Calculated properties

[LDA] (110) CsCl-type MgAu surface, 6.9 Å thick (remark: doubtful: it includes the strain energy of another functional's geometry): surface energy = 1.1 J/m²
[r2SCAN+D3(BJ)] MoReS4 (Cc), sheet, 2 layers: cleavage energy = 0.5 J/m²
[PBEsol] HfNbCN (R3m), Zr substituting for Nb, 1 in 7: density of states within about 0.4 eV of the Fermi level = 0.298 states/eV per atom
[PBE] (001) Ti surface (Fm3̄m), 8.2 Å thick: work function = 4.0 eV [experiment: Ti (P63/mmc): work function 4.33 eV (clean surface in vacuum)]
[optB88-vdW] (010) W₃Mo₂ surface (Fmmm), 8.9 Å thick: work function = 5.0 eV
[PBE] La₂AlPt₃ (R3̄m): density of states within about 0.4 eV of the Fermi level = 0.622 states/eV per atom
[LDA] CoNiCu2 (Pmm2) (remark: doubtful: it includes the strain energy of another functional's geometry): energy of formation = 0.1 eV per atom
[PBE0@PBE] (010) YIn₂N₃ surface (Immm), 9.6 Å thick: calculated smallest direct gap = 1.964 eV
[PBE+D3] GaAl₄As₅ (Cm), Alᵢ×, 30-atom cell, chemical potentials of the pure elements (remark: doubtful: it includes the strain energy of another functional's geometry): defect formation energy = 3.1 eV
[r2SCAN+rVV10] costibite CoSbS (Pmn2₁), Nb_Sb, 1/8 substitution: density of states within about 0.4 eV of the Fermi level = 0.115 states/eV per atom
[r2SCAN] Nb₇MoN₈ (Pmm2), V_Nb× (site 2 of 5), 32-atom cell, chemical potentials of the pure elements: defect formation energy = 2.5 eV
[HSE06@PBE] M'-YTaO4 (P2/c), neutral Y-on-Ta antisite, 24-atom cell: calculated widest gap near the Fermi level = 4.215 eV, calculated gap between filled and empty levels = 1.439 eV, net spin moment of the cell = 2 μB, largest spin moment on one atom = 0.313 μB [experiment: YTaO4 (P2/c): optical gap 5.1 eV (at an unstated temperature, from absorption and luminescence, on a powder)]
[PBEsol] (112̄0) In₂Ga₂AlP₅ surface (R3m), 7.9 Å thick: electron affinity = 4.2 eV
[r2SCAN] mohite (Cu₂SnS₃), (010) surface plane, 5.7 Å thick (remark: doubtful: so small a gap may close between the k-points): calculated band gap = 0.1 eV
[HSE06] HfS₂, two-dimensional (2D) nanosheet: ionization potential = 7.0 eV
[PBE+D3(BJ)] SnPtS2Se2 (Pm): volume = 21 Å³ per atom
[MACE-MPA-0 (machine-learned potential)] TaNb (Pm3̄m): elastic Debye temperature = 163.7 K [experiment: TaNb (alloy, Im-3m): Debye temperature 239 K (calorimetric, T³ term of normal-state heat capacity)]
[HSE06] (101̄0) wurtzite InN surface, 9.3 Å thick: electron affinity = 4.7 eV [experiment: InN (P63mc): electron affinity 5.7 eV]
[rev-vdW-DF2] Ge₂SbGaTe₅ (P3m1), Te_Ga×, simulation box of 36 atoms: density of states within about 0.4 eV of the Fermi level = 0.310 states/eV per atom
[HSE06] (001) SnGeSi surface (C2/m), 16.0 Å thick hydrogen-passivated film: calculated band gap = 1.2 eV
[PBEsol] (110) Pb₃SSeTe surface (I4mm), 9.3 Å thick: surface energy = 0.2 J/m²
[PBEsol] (001) Pt2Mo-type MoNi₂ surface, 11.4 Å thick: density of states within about 0.2 eV of the Fermi level = 1.046 states/eV per atom
[PET-OMat-S (machine-learned potential)] Sc2Ge2Se2S3 (P3m1) (remark: doubtful: it includes the strain energy of another functional's geometry): energy of mixing from Sc2Ge2Se5 and Sc2Ge2S5 in the P-3m1 structure = 11.46 meV/atom
[PW91] (110) ZrSiO₄ surface (F4̄3m), 11.7 Å thick (remark: doubtful: it includes the strain energy of another functional's geometry): surface energy = 1.4 J/m²
[r2SCAN] TaNbN2 (P3m1): density of states within about 0.4 eV of the Fermi level = 0.166 states/eV per atom
[r2SCAN] Ba₂CaWO₆ (I4/m), V_Ba×, 40-atom cell, chemical potentials of the pure elements (remark: doubtful): defect formation energy = 9.4 eV
[SevenNet-0 (machine-learned potential)] Sr₂HfTiO₆ (I4/m): energy of formation = -3.3 eV per atom
[HSE06] BiSbTe₃ (R3m), two-dimensional (2D) nanosheet, thickness of 2 layers: calculated band gap = 0.7 eV
[r2SCAN] In₃Ga₂P₃As₂ (Cm), V_Ga× (next to 3 As and 1 P), simulation box of 30 atoms: mean outward shift of the defect site's first shell of neighbours = -0.103 Å, largest shift of a host atom = 0.148 Å
[SevenNet-l3i5 (machine-learned potential)] zinc-blende GaN: shear modulus (Hill average) = 89.34 GPa, Young's modulus (Hill average) = 229.1 GPa, elastic constant C11 = 241.2 GPa, elastic constant C12 = 142.1 GPa, elastic constant C44 = 132.5 GPa, Poisson's ratio (Hill average) = 0.282 [experiment: C11 285 GPa (4.7 K, picosecond acoustics); GaN (F-43m): Young's modulus 293 GPa (film, Berkovich nanoindentation), C12 149 GPa (film, 515 nm, 295 K, surface Brillouin scattering), C44 157.7 GPa (film, 515 nm, 295 K, surface Brillouin scattering); GaN (P63mc): shear modulus 120 GPa (isotropic average), Poisson's ratio 0.183 (298 K)]
[PET-OMat-S (machine-learned potential)] HfZrTiSe₆ (P3m1), V_Se× (site 6 of 6), 36-atom cell, chemical potentials of the pure elements (remark: doubtful: it includes the strain energy of another functional's geometry): defect formation energy = 2.0 eV
[LDA] (112̄0) RuIr surface (R3̄m), 8.1 Å thick: density of states within about 0.2 eV of the Fermi level = 1.279 states/eV per atom